Simulation summary

Formula; Space group; Case; Theory; Result; observed
(110)-oriented L10 HgPd surface; -; 12.7 Å slab; DFT (PBEsol); average DOS within approximately ±0.2 eV of the Fermi level 0.287 states/eV per atom; -
orthorhombic C₃Hf₂Zr; Immm, No. 71; -; MACE-MPA-0 (machine-learned potential); volume per atom 12.8 A^3/atom; -
ZB InP; -; -; DFT (PBE); "lattice constant a 5.961 Å; mass density 4.573 g cm⁻³; mean nearest-neighbor separation 2.581 Å; mean In–neighbor distance (4 nearest neighbors) 2.581 Å"; a = 5.869 Å (zincblende, table headed low temperature), density 4.787 g/cm³ (300 K)
(010)-oriented monoclinic Ge₂NiPt surface; P2₁/m, No. 11; 5.4 Å slab; SevenNet-0 (machine-learned potential); surface energy γ 1.00 J/m²; -
ScGaAlInO6; R3; neutral Al-on-In antisite, 40-atom cell, from the pure elements; r2SCAN meta-GGA; formation enthalpy -3.15 eV; -
(100)-oriented tetragonal O₃SrTi surface; -; 11.0 Å slab; rev-vdW-DF2; calculated energy gap 2.57 eV; bulk O3SrTi (perovskite, I4/mcm): band gap 3.22 eV (single crystal, 8 K, photoluminescence)
monoclinic SSeSi; Pc, No. 7; -; PET-OMAD-S+D3(BJ) (machine-learned potential); volume per atom 21.9 A^3/atom; -
monoclinic CdMg₂O₆Zn₃; Cm, No. 8; -; r2SCAN meta-GGA; total (electronic + ionic) dielectric constant 8.1; -